Crystal & Symmetry & System & measured & Method & Remark & Result \\
\hline
Si & Ia-3 & +3.6% uniaxial strain along [001], other dimensions held & - & PBEsol & - & ΔE vs. the undeformed cell 12.68 meV atom⁻¹; uniaxial stress (+ tensile, − compressive) 6.136 GPa \\
AuSi4Sb2 & C2/m & - & - & HISS & - & computed band gap 0.00 eV \\
PdNiCuIn & Pmmm & - & - & SevenNet-0 (machine-learned potential) & - & cell volume per atom 14.6 Å³/atom \\
In6P2AsSb3 & P3m1 & - & - & PBEsol & - & lowest ω_opt(Γ) (< 0 if imaginary) 22.78 cm^-1 \\
Lu3PBi2 & P-3m1 & -2.25% biaxial strain in the (0001) plane & - & PET-OMat-S (machine-learned potential) & - & cell volume per atom 26.1 Å³/atom \\
WCo2Pt & I4/mmm & pressurized to 5 GPa & - & WC & - & electronic DOS in a window of about ±0.4 eV centered on the Fermi energy 1.048 states/eV per atom; largest atomic spin magnetic moment 0.649 μ_B \\
HgScAlSe2Te2 & C2 & - & - & r2SCAN & doubtful & electron effective mass 0.25 m_e \\
In2AsSb & P4/nmm & initial space group Pmmn & - & SevenNet-0 (machine-learned potential) & - & cell volume per atom 27.8 Å³/atom \\
C5H4Cl2OS2 & C2/c & - & - & r2SCAN+D3(BJ) & - & computed band gap 3.19 eV \\
In4Al2N3As3 & P3m1 & - & - & PET-MAD-S 1.6 (machine-learned potential) & - & cell volume per atom 19.6 Å³/atom \\
Sr4MgZnSb4 & Cm & - & - & HSE06 & - & computed minimum direct band gap 1.315 eV \\
Pb4MgSe3Te2 & R-3m & - & - & GFN1-xTB (tight binding) & without LO-TO splitting & top zone-centre optical mode 201 cm^-1 \\
Co2Ga2Se5 & P-3m1 & - & - & rVV10 & - & unit cell dimension a 3.773 Å; lattice parameter c 15.63 Å; crystallographic density Dx 5.618 g/cm^3; ⟨dNN⟩ 2.464 Å; shortest Co nearest-neighbour distance 2.411 Å; longest Co bond length in the first coordination shell 2.665 Å \\
MnRh2Al & P4/mmm & - & - & PBEsol & - & electronic DOS in a window of about ±0.2 eV centered on the Fermi energy 0.468 states/eV per atom; Fermi-surface average of vF 2.931 10⁵ m/s; spin polarization P close to the Fermi level 74.47 %; largest atomic spin magnetic moment 3.402 μ_B \\
GaAlS3 & Cmc2_1 & -2.25% (010) biaxial strain & - & rev-vdW-DF2 & - & ΔE vs. the undeformed cell 11.94 meV atom⁻¹; average in-plane stress (tensile positive) -4.327 GPa \\
HfMoWN3 & Imm2 & pressurized to 7.5 GPa & - & r2SCAN & - & unit cell dimension a 2.862 Å; lattice parameter b 3.880 Å; lattice parameter c 11.76 Å; crystallographic density Dx 12.72 g/cm^3; ⟨dNN⟩ 1.991 Å; shortest N nearest-neighbour distance 1.940 Å \\
C2H4Sb4 & Cc & at 4.5 GPa & - & LDA & - & cell volume per atom 14.7 Å³/atom \\
InPd4NiSn2 & Amm2 & - & - & MACE-MPA-0 (machine-learned potential) & without LO-TO splitting & top zone-centre optical mode 207 cm^-1 \\
La4Co2ZnCd2 & Pm & +1.5% biaxial strain in the (001) plane & - & WC & - & electronic DOS in a window of about ±0.2 eV centered on the Fermi energy 0.859 states/eV per atom \\
Ta4NbV3Fe4 & P2/m & - & - & OFR2 & - & ΔEf -0.13 eV/atom \\
Fe5Sn & P4/mmm & - & - & MS1 & - & electronic DOS in a window of about ±0.2 eV centered on the Fermi energy 0.537 states/eV per atom; spin polarization P close to the Fermi level -26.44 %; largest atomic spin magnetic moment 2.741 μ_B \\
Pb5Se6 & R-3m & - & - & rev-vdW-DF2 & - & cell volume per atom 28.7 Å³/atom \\
B2 VRu & Pm-3m & - & volume = 13.37 Å³/atom (diffraction) & r2SCAN & - & cell volume per atom 13.3 Å³/atom \\
Na2UO4 & Pbam & - & Na2UO4 (Pccn): volume = 14.49 Å³/atom (diffraction) & PBEsol & - & cell volume per atom 13.8 Å³/atom \\
CoPtGeSi & Pmc2_1 & - & - & PET-OMat-S (machine-learned potential) & - & lowest ω_opt(Γ) (< 0 if imaginary) 71.12 cm^-1 \\
V3In & P4/mmm & - & - & vdW-DF2 & - & cell volume per atom 16.4 Å³/atom \\
PdSBr & C2/m & +1.5% (001) biaxial strain & - & vdW-DF-cx & - & ΔE vs. the undeformed cell 2.346 meV atom⁻¹; average in-plane stress (tensile positive) 1.122 GPa \\
C4N5Se3 & P-1 & +2% biaxial strain in the (001) plane, other dimensions held & - & r2SCAN+D3(BJ) & - & ⟨dNN⟩ 1.476 Å; shortest C nearest-neighbour distance 1.317 Å; longest C bond length in the first coordination shell 1.464 Å \\
Nb2WVSe8 & Cmmm & - & - & HSE06 & - & electronic DOS in a window of about ±0.4 eV centered on the Fermi energy 0.399 states/eV per atom; spin polarization P close to the Fermi level -11.42 %; largest atomic spin magnetic moment 2.243 μ_B \\
CuCo2Sn2 & Pmma & +0.8% (100) biaxial strain & - & r2SCAN & - & net magnetic moment μ 0.33 μB per atom \\
ZrV3S5Te3 & P3m1 & - & - & r2SCAN+D3(BJ) & - & electronic DOS in a window of about ±0.4 eV centered on the Fermi energy 0.408 states/eV per atom; spin polarization P close to the Fermi level 25.98 %; largest atomic spin magnetic moment 1.258 μ_B \\
InMn2Rh3 & P4/mmm & +1.6% uniaxial strain along [001], other dimensions held & - & PBEsol & - & electronic DOS in a window of about ±0.2 eV centered on the Fermi energy 0.646 states/eV per atom; spin polarization P close to the Fermi level 74.82 %; largest atomic spin magnetic moment 3.441 μ_B; MAE per atom (> 0 for easy axis) 0.101 meV atom⁻¹; K_MCA (> 0 for an easy axis) 1.118 MJ/m³; local orbital moment on the most magnetic species 0.029 μ_B \\